{"formula": "CsGaP", "sg": "Immm, No. 71", "xc": "DFT-r2SCAN", "cell volume per atom [Å3/atom]": 33}
{"formula": "Co3Ir2", "sg": "C2/m, No. 12", "xc": "DFT-r2SCAN", "cell volume per atom [Å3/atom]": 12}
{"formula": "YInSe3", "sg": "R3m, No. 160", "xc": "r²SCAN+D4", "cell volume per atom [Å3/atom]": 29}
{"formula": "Ti2PtSi2", "sg": "C2/m, No. 12", "xc": "DFT-r2SCAN", "cell volume per atom [Å3/atom]": 15}
{"formula": "La2MgGa6", "sg": "P-3m1, No. 164", "xc": "DFT-r2SCAN", "cell volume per atom [Å3/atom]": 21}
{"formula": "Sc17Ir6ReO36", "sg": "P1", "xc": "DFT-r2SCAN", "cell volume per atom [Å3/atom]": 12}
{"formula": "Ag16Sn7TcSe16S8", "sg": "Pm", "xc": "r²SCAN+rVV10", "cell volume per atom [Å3/atom]": 26}
{"formula": "Ti16Si31P", "sg": "C2, No. 5", "xc": "DFT-r2SCAN", "cell volume per atom [Å3/atom]": 14}
{"formula": "face-centered cubic thorium", "xc": "DFT-r2SCAN", "cell volume per atom [Å3/atom]": 32, "experiment": "volume 32.86 Å³/atom (diffraction)"}
{"formula": "Ru3Os2ZnSi4", "sg": "P4/mmm, No. 123", "xc": "DFT-r2SCAN", "cell volume per atom [Å3/atom]": 13}
{"formula": "CaBe2N2", "sg": "I4/mcm, No. 140", "xc": "r²SCAN+rVV10", "cell volume per atom [Å3/atom]": 10, "experiment": "volume 10.64 Å³/atom (diffraction)"}
{"formula": "BaRhSb2", "sg": "Cmcm", "xc": "DFT-PBEsol", "cell volume per atom [Å3/atom]": 26}